DFT results

rev-vdW-DF2 run on filled skutterudite LaFe4Sb12 finished: spin moment per Fe atom = 0.29 μ_B
RPBE run on Co2SiO4 in Pnma finished: spin moment per Co atom = 2.50 μ_B [experimental value: ordered moment = 3.9 μB (for Co, 4.2 K, Co1 (4a) site, neutron diffraction)]
vdW-DF3-opt2 run on Tl3TaS4 in I-43m finished: lattice parameter along the a axis = 7.666 Å [experimental value: a = 7.67 Å (diffraction)]
DD-RSH-CAM with spin-orbit coupling run on CsSc(SeO3)2 in Pnma, on the r2SCAN structure finished: calculated minimum direct energy gap = 7.86 eV [experimental value: optical gap = 5.2 eV (298 K, UV-vis diffuse reflectance)]
PBE+D3 run on Ca12Al14O33 in I-4 finished: mean atomic volume = 15 Å3/atom
AM05 run on chalcopyrite CdSnAs2 finished: formation energy from the elements = -0.1 eV per atom [experimental value: formation enthalpy = -60.7 kJ/mol]
r2SCANh run on pyrite-type MnSe2 in Pa-3 finished: spin moment per Mn atom = 4.46 μ_B [experimental value: ordered moment = 5 μB (pyrite, for Mn)]
revPBE+D3 run on B2 CsAu finished: mean atomic volume = 39 Å3/atom [experimental value: volume = 38.60 Å³/atom (293 K, diffraction)]
PBE0 run on sillenite Bi12GeO20 finished: mean atomic volume = 16 Å3/atom [experimental value: volume = 15.82 Å³/atom (diffraction)]
BEEF-vdW run on matlockite-type BaClF in P4/nmm finished: formation energy from the elements = -3.5 eV per atom
r2SCAN0 run on 2H-WSe2 finished: frequency of the highest optical mode at Γ with LO–TO splitting = 325 1/cm
vdW-DF3-opt2 run on Td-WTe2 finished: lattice parameter along the a axis = 3.497 Å, b lattice parameter = 6.281 Å, c = 14.126 Å [experimental value: a = 6.282, c = 14.07 Å (Td orthorhombic, 300 K, powder XRD, on the paper's own axes)]
revPBE+D3 run on corundum-type V2O3 finished: bulk modulus B_0 = 212 GPa [experimental value: bulk modulus = 175 GPa (karelianite, corundum type, 300 K)]
G₀W₀@r2SCAN run on chalcopyrite AgGaS2 in I-42d, on the r2SCAN structure finished: calculated minimum direct energy gap = 2.42 eV [experimental value: band gap = 2.56 eV]
HSE06, corrected for spin-orbit coupling run on HoAu3 in Pmmn finished: formation energy from the elements = -0.7 eV per atom
PBEsol+U run on Co4Nb2O9 in P-3c1, on the r2SCAN+rVV10 structure (remark: on the structure from r²SCAN+rVV10) finished: ε_∞ = 6.28
rVV10 run on matlockite-type BiOI (remark: without LO-TO splitting) finished: highest Γ-point phonon frequency = 411 1/cm
vdW-DF-cx run on YFe3 in R-3m finished: total magnetic moment per atom = 1.3 μB per atom [experimental value: saturation moment per atom = 1.25 μB]
vdW-DF-cx run on cubic CeO2 finished: ω_TO(Γ) = 280 1/cm [experimental value: zone-centre TO phonon = 275 cm⁻¹ (fluorite)]
PBE0 run on TiBr2 in P-3m1 finished: calculated band-gap energy = 3.4 eV
r2SCAN+D3 run on B2 CsI finished: longitudinal sound velocity = 2.33 km/s, transverse sound velocity v_t = 1.36 km/s, θ_Debye = 124 K [experimental value: longitudinal speed of sound = 2.225 km/s (CsCl type, 286 K, Hill average from single-crystal constants, ultrasonic pulse), transverse speed of sound = 1.276 km/s (CsCl type, 286 K, Hill average of single-crystal elastic constants, ultrasonic pulse), Debye temperature = 127 K (CsCl type, 298 K)]
optB86b-vdW run on spinel CdFe2O4 in Fd-3m finished: spin moment per Fe atom = 3.58 μ_B
LAK run on Cr23C6 in Fm-3m finished: mean atomic volume = 12 Å3/atom [experimental value: volume = 10.41 Å³/atom (diffraction)]
B3LYP run on Li(H2SeO3)(HSeO3) in Pc (remark: it relaxed far from the starting structure) finished: calculated band-gap energy = 6.3 eV [experimental value: optical gap = 4.9 eV (single crystal, 298 K, approximate value, optical absorption edge)]
OFR2 run on diamond-cubic Ge in Fd-3m finished: bulk modulus B_0 = 63 GPa [experimental value: bulk modulus = 75 GPa (diamond, 300 K)]
revPBE+D3 run on α-NbO2 in I41/a finished: lattice parameter along the a axis = 13.694 Å, c = 6.012 Å [experimental value: a = 13.71, c = 5.985 Å (tetragonal, distorted rutile superstructure, X-ray diffraction)]
revTPSS run on chalcopyrite CuGaSe2 finished: calculated minimum direct energy gap = 0.23 eV [experimental value: band gap = 1.68 eV (chalcopyrite)]
revPBE+D3 run on Li2B4O7 in I41cd finished: ε_∞ = 2.65
DFT-r2SCAN run on demicheleite-(I) (BiSI) in Pnma finished: formation energy from the elements = -0.5 eV per atom [experimental value: formation enthalpy = -121.7 kJ/mol (powder, 298 K, EMF of concentration cells)]
vdW-DF3-opt2 run on Li2EuGeS4 in I-42m finished: total magnetic moment per atom = 0.9 μB per atom
LAK run on brucite Mg(OH)2 finished: lattice parameter along the a axis = 3.146 Å, c = 4.702 Å [experimental value: a = 3.147, c = 4.769 Å (brucite, 299 K, X-ray diffraction)]
DFT-r2SCAN run on distorted rutile MoO2 finished: unit cell parameter beta = 120.21 °